DFT (PBE) predicts that Ta2LaNaO6 (P4/mmm) (-1% biaxial strain in the (110) plane) has a D(E) averaged from about 0.2 eV below to about 0.2 eV above EF of 0.252 states/eV per atom.
DFT (r2SCAN) predicts that VNb2Ti2N5 (R3m) (+1.5% biaxial strain in the (0001) plane) has a D(E) averaged from about 0.2 eV below to about 0.2 eV above EF of 0.502 states/eV per atom, a strain-induced change in total energy of 6.576 meV atom⁻¹ and an avg. in-plane stress (+ = tension) of 7.055 GPa.
DFT (LDA) gives TiNbPbSrO6 (I-4) a D(E) averaged from about 0.2 eV below to about 0.2 eV above EF of 0.223 states/eV per atom.
DFT (PBE) predicts that half-Heusler MnNiSb (+2.4% uniaxial strain along [001]) has a D(E) averaged from about 0.2 eV below to about 0.2 eV above EF of 0.258 states/eV per atom, a mean Fermi speed of 7.758 10⁵ m/s, a spin polarisation near the Fermi level of 92.26 %, a largest local spin magnetic moment μ_spin of 3.695 μB, a strain-induced change in total energy of 3.192 meV atom⁻¹ and an axial stress under uniaxial loading (tensile positive) of 2.527 GPa. As measured, unstrained MnNiSb (F-43m) has an ordered moment of 3.85 μB (for Mn, XMCD sum rules).